Comparing methods with experiment: bulk modulus

W (Im-3m)
- measured: 323.2 GPa (bcc)
- calculated, PBE: 305.2 GPa
- calculated, LDA: 339.1 GPa
- calculated, HSE06: 331.6 GPa

anorthite (CaAl2Si2O8) (P-1)
- measured: 84.2 GPa (anorthite, 298 K, adiabatic, Voigt-Reuss-Hill average)
- measured: 88 GPa (anorthite P-1, single crystal, isothermal, K' fixed at 4, Al-Si order parameter 0.87, single-crystal X-ray diffraction)
- measured: 85 GPa (Ca-feldspar)
- measured: 83.3 GPa (anorthite P-1, single crystal, isothermal, K' fixed at 4, Al-Si order parameter 0.92, single-crystal X-ray diffraction)
- calculated, r2SCAN: 89.9 GPa
- calculated, r2SCAN+rVV10: 92 GPa

pyrite-type MnTe2
- measured: 34.6 GPa (high-pressure neutron powder diffraction)
- measured: 32.4 GPa (pyrite)
- calculated, r2SCAN: 42 GPa
- calculated, r2SCAN+rVV10: 44 GPa

B2 TiNi (Pm-3m)
- measured: 140 GPa (B2)
- calculated, LDA: 191 GPa
- calculated, PBE: 159.9 GPa
- calculated, r2SCAN: 175 GPa

spinel ZnCr2S4
- measured: 96 GPa (300 K, synchrotron powder XRD in a diamond anvil cell with helium)
- calculated, PBE: 86.8 GPa
- calculated, r2SCAN: 96 GPa
- calculated, LDA: 103 GPa

α-Ti (P63/mmc)
- measured: 110 GPa (hcp)
- calculated, r2SCAN: 117.6 GPa
- calculated, PBEsol: 119.2 GPa
- calculated, HSE06: 127 GPa

claudetite II (As2O3)
- measured: 15.4 GPa (fitted together with its high-pressure forms, by compression)
- measured: 21 GPa (synchrotron powder diffraction in helium to 30 GPa)
- calculated, r2SCAN+rVV10: 21 GPa
- calculated, r2SCAN: 15 GPa
- calculated, r2SCAN+U: 15 GPa

GdH3 (Fm-3m)
- measured: 78 GPa (fcc metal sublattice, high-pressure phase, extrapolated to zero pressure, pressure derivative fixed at 4, equation of state fit)
- calculated, r2SCAN: 96 GPa

Xe (P63/mmc)
- measured: 4.3 GPa (hcp, high-pressure phase)
- calculated, vdW-DF3-opt2: 4.19 GPa
- calculated, HSE06+D3: 1.68 GPa
- calculated, LDA: 6.79 GPa

MoP2 (Cmc21)
- measured: 238 GPa (equation-of-state fit to compression data)
- calculated, PBEsol: 190.7 GPa
- calculated, r2SCAN: 182 GPa
- calculated, HSE06: 196 GPa